crystal; symmetry; system; functional; remark; result; experiment
Ba3BPO3; P63/mmc; -; SevenNet-0 (machine-learned potential); -; V/N 23.1 Å³ per atom; volume 22.13 Å³/atom (diffraction)
wurtzite SiGe; -; +3.6% biaxial strain in the (0001) plane; vdW-DF-cx; -; V/N 23.1 Å³ per atom; -
Ba2SrPbHf4O12; #139; -1.6% uniaxial strain along [100]; PBE; -; V/N 14.4 Å³ per atom; -
InNaO; #123; -; SevenNet-l3i5 (machine-learned potential); -; "shear modulus (VRH average) 35.40 GPa; polycrystalline Young's modulus (Hill) 80.62 GPa; maximum phonon frequency at Γ (simulation cell) 335.2 1/cm"; -
WMo3Se8; #25; -; HSE06@PBE; -; calculated minimum vertical band gap 1.583 eV; -
ZnTiIr2; Fm-3m; -0.8% biaxial strain in the (111) plane; PET-OMAD-S (machine-learned potential); without LO-TO splitting; maximum zone-center phonon frequency (no LO-TO splitting) 256 1/cm; -
face-centered cubic Ta; -; -; PET-OMAD-S (machine-learned potential); -; V/N 18.2 Å³ per atom; Ta (P-421m): volume 18.34 Å³/atom (diffraction)
AgSnF6; #2; -; r²SCAN; -; density of electronic states g(E) within roughly 0.2 eV on either side of the Fermi level 0.600 states/eV per atom; -
gamma′-Ni3Al; -; -; PBE; -; V/N 11.3 Å³ per atom; -
PbHfO3; #55; -1% uniaxial strain along [010]; CHGNet 0.3.0 (machine-learned potential); -; "strain energy per atom 0.716 meV atom⁻¹; uniaxial stress (tension positive) -1.591 GPa"; -
IrCo2Ag; #123; -; vdW-DF-cx; -; "density of electronic states g(E) within roughly 0.2 eV on either side of the Fermi level 1.331 states/eV per atom; mean Fermi speed 2.883 10⁵ m/s; DOS spin polarization near EF -58.91 %; maximum atom-resolved spin moment 1.765 μ_B"; -
GaAl3N4; #8; -; PBEsol; -; effective mass of electrons 0.27 m_e; -
MgCd2S2Se; #156; -2.4% biaxial strain in the (11-20) plane; HSE06@PBE; -; calculated minimum vertical band gap 1.970 eV; -
In3Ga4N7; R3m; -; PBEsol; -; "mass density 6.530 g cm⁻³; average nearest-neighbor distance ⟨dNN⟩ 1.990 Å; length of lattice vector a 3.324 Å; unit cell dimension c 57.53 Å; mean bond length between the N site and its 4 nearest neighbours 2.044 Å"; -
Ta6RhPt; #123; -; PBEsol; -; calculated bandgap energy 0.00 eV; -
Ta4V2C3N3; P-62m; -; PBE; -; density of electronic states g(E) within roughly 0.4 eV on either side of the Fermi level 0.552 states/eV per atom; -